When cobalt oxide hydroxide (CoO(OH)) in P3m1, no. 156 is calculated with r2SCAN+rVV10, the volume per atom is 8 Å³/atom. When CoO(OH) (P63/mmc) is measured, the volume is 7.77 Å³/atom (diffraction).
We ran r2SCAN+U on Ba2CoInO5 in Imma, no. 74 and found that its volume per atom is 16 Å³/atom.
We ran DFT (r2SCAN) on Rb3LaF6 in P-31c, no. 163 and found that its net magnetization is 0.0 μ_B/atom.
We ran r2SCAN+U on RbNiPdF5 in Amm2, no. 38 and found that its density ρ is 5.09 g cm⁻³ and its energy relative to competing phases is 72 meV per atom.
We ran r2SCAN+rVV10 on TiMnRu4Sb2 in P4/mmm, no. 123 and found that its formation energy is -0.4 eV/atom.
We ran DFT (r2SCAN) on Ba2HfSnO6 in R-3m and found that its net magnetization is 0.0 μ_B/atom.
We ran DFT (r2SCAN) on MnAuGe in P4/nmm, no. 129 and found that its net magnetization is 1.4 μ_B/atom.
When Ba2SbAs in P31m is calculated with DFT (r2SCAN), the volume per atom is 40 Å³/atom.